Simulation summary

Calculations on tetragonal Cu4Ti3 in I4/mmm, no. 139 with r2SCAN (remark: the magnetic order is undecided) yield a largest atomic moment of 0.38 μB, a magnetisation of 0.00 T, a size of the spin polarisation at Fermi level of 0.0 % and a lead of parallel spins over the best other order of -2 meV per magnetic atom. In the lab, it shows an ordered moment of 0.17 μB (single crystal, for Ti, 5 K, single-crystal neutron diffraction). With r2SCAN+D4, we obtain for trigonal Bi2Ge2Te5 in P3m1, no. 156 a calculated excess of a free layer's least direct gap over its band gap of 0.09 eV, a depth of a free layer's highest filled level below the vacuum's of 5.00 eV, a step in the vacuum level across a free layer of 0.63 eV, a calculated excess of a free layer's band gap over the crystal's of 0.19 eV and a net moment of a free layer of 0 μB per nm². Calculations on tetragonal Cs2H4Mg in I4/mmm, no. 139 with r2SCAN yield a volume of 27 Å³/atom. Experimentally, Cs2H4Mg (Pnma) has a volume of 23.59 Å³/atom (diffraction). With r2SCAN, we obtain for hexagonal OsPTi in P-62m, no. 189 an energy of formation of -0.9 eV/atom.